Simulation summary

PET-OMAD-S (machine-learned potential) gives triclinic ordered MgS₀.₂₅Se₀.₂₅Te₀.₅ (space group P1, No. 1) a volume of 28.5 Å³ per atom.
PBEsol predicts that zircon-type scandium phosphate has a volume of 10.5 Å³ per atom. As measured, it has a volume of 10.50 Å³/atom (diffraction).
PBEsol predicts that antiperovskite Ca₃PbO (space group Pm3̄m, No. 221) has a volume of 22.1 Å³ per atom. When Ca3PbO (Pm-3m) is measured, the volume is 22.77 Å³/atom (diffraction).
WC gives triclinic NaTaOH₃ (space group P1̄, No. 2) a volume of 11.0 Å³ per atom.
PBE+U predicts that trigonal MgCo₄O₅ (space group P3m1, No. 156) has a volume of 12.2 Å³ per atom.
rigid-ion Morse (force field) gives monoclinic MgZn₆O₇ (space group Cm, No. 8) ((001) biaxial strain, ε = +1%) a volume of 11.8 Å³ per atom.
PBEsol gives SiGe7 (space group P-43m) a volume of 22.7 Å³ per atom.
PET-MAD-S 1.6+D3(BJ) (machine-learned potential) gives zinc-blende tin carbide (space group F4̄3m, No. 216) a volume of 15.9 Å³ per atom.
PBEsol gives Zn3As2S2Cl8 (space group C2/m) a volume of 26.9 Å³ per atom.
PBEsol gives L11 CoPt (spin polarization neglected) a volume of 12.7 Å³ per atom. When CoPt (P4/mmm) is measured, the volume is 13.34 Å³/atom (diffraction).
SevenNet-0 (machine-learned potential) predicts that tetragonal ordered Sc₀.₂₅Ga₀.₅Al₀.₂₅N (space group P4̄2m, No. 111) (16 GPa) has a volume of 11.2 Å³ per atom.
PET-OMat-S (machine-learned potential) gives cubic ordered W₀.₅Mo₀.₅O₃ (space group Fm3̄m, No. 225) ((001) biaxial strain, ε = +1%) a volume of 14.4 Å³ per atom.
MACE-MPA-0 (machine-learned potential) gives tetragonal SrMgVO₄ (space group I4mm, No. 107) (15 GPa) a volume of 11.5 Å³ per atom.
PBE predicts that orthorhombic BaPbAsI (space group Pmm2, No. 25) has a volume of 51.5 Å³ per atom.
LDA gives trigonal ordered BeZnS₁.₅Se₀.₅ (space group P3m1, No. 156) a volume of 16.9 Å³ per atom.
PET-MAD-S 1.6 (machine-learned potential) gives In5Sn (space group R32) a volume of 26.3 Å³ per atom.